RuV3Te6 (R-3, #148) by PBEsol (remark: not the ground state) => volume 22.4 Å³/atom
NbNiGe2 (P4/nmm, #129) by r2SCAN => volume 14.8 Å³/atom
Ga4P3Bi (P-43m, #215) by GFN1-xTB (tight binding) => volume 25.8 Å³/atom
FeNi3 (P6_3/mmc, #194) by r2SCAN => volume 10.8 Å³/atom; vs experiment: FeNi3 (Pm-3m): volume = 11.14 Å³/atom (diffraction)
Ba4S3O (P-43m) by MACE-MPA-0 (machine-learned potential) => volume 39.1 Å³/atom
Rh2O3(II)-type Al2O3 by r2SCAN => volume 8.3 Å³/atom; vs experiment: Al2O3 (R-3c): volume = 8.49 Å³/atom (298 K, diffraction)
CuAuZr (P-6m2, #187) by r2SCAN => volume 16.9 Å³/atom
BaZrWN4 (P21/m) by r2SCAN => volume 17.1 Å³/atom
BiGaPt2Zr2 (I-42d, #122) by r2SCAN => volume 21.4 Å³/atom
Rb2CuAuCl2Br4 (I4/mmm) by PET-MAD-S 1.6 (machine-learned potential) => volume 30.0 Å³/atom
PdSrSb (P-6m2, #187) by PBEsol => volume 26.2 Å³/atom
BeLiAs (P6_3mc, #186) by HSE06 => volume 13.2 Å³/atom; vs experiment: BeLiAs (P4/nmm): volume = 14.57 Å³/atom (diffraction)
PtSn3S8 (P-3m1, #164) by r2SCAN+D3(BJ)-ATM+SOC => volume 22.1 Å³/atom
CoV (Pm-3m) by MEAM (force field) => volume 11.3 Å³/atom
Mo3BaSe3 (P6_3/m, #176) by PET-MAD-S 1.6 (machine-learned potential) => volume 22.9 Å³/atom
InRh2Ba (R-3m, #166) by PBEsol => volume 25.1 Å³/atom
InGe (P4/mmm) by PET-MAD-S 1.6 (machine-learned potential) => volume 22.0 Å³/atom
YWO4 (C2/c) by PBEsol => volume 11.9 Å³/atom
SbAsSe (C2/m, #12) by r2SCAN+D3(BJ) => volume 26.5 Å³/atom
Zn4Ca3 (Immm, #71) by r2SCAN+rVV10 => volume 23.9 Å³/atom
Al4NPAs2 (I-42m, #121) by PET-MAD-S 1.6 (machine-learned potential) => volume 18.4 Å³/atom
Cd3HgSSe3 (Amm2) by PBEsol => volume 27.4 Å³/atom
Cd4Mg2Te3Se3 (P1, #1) by PBEsol => volume 30.6 Å³/atom
Pt3PdCo8Ni4 (P3m1, #156) by EAM (force field) => volume 12.1 Å³/atom
Zr2IrZn (P21/m) by PBEsol => volume 18.3 Å³/atom
Pt2BaP (Fddd, #70) by OFR2 => volume 25.8 Å³/atom
Hf3TiS8 (R-3m) by r2SCAN+D3(BJ) => volume 22.1 Å³/atom
pseudobrookite-type Ti2FeO5 by r2SCAN => volume 11.5 Å³/atom; vs experiment: volume = 11.62 Å³/atom (diffraction)
HfTiCrSi2 (Cmmm) by SevenNet-0 (machine-learned potential) (remark: doubtful: it relaxed to a cell whose proportions differ from the given one's by over 8%) => volume 15.2 Å³/atom
InAl3SbTe3 (Immm, #71) by r2SCAN => volume 25.8 Å³/atom
PdMgF4 (Cmmm, #65) by SevenNet-l3i5 (machine-learned potential) (remark: doubtful: it relaxed to a cell whose proportions differ from the given one's by over 8%) => volume 13.1 Å³/atom
Al4NiRh2Ru (Amm2, #38) by r2SCAN => volume 12.9 Å³/atom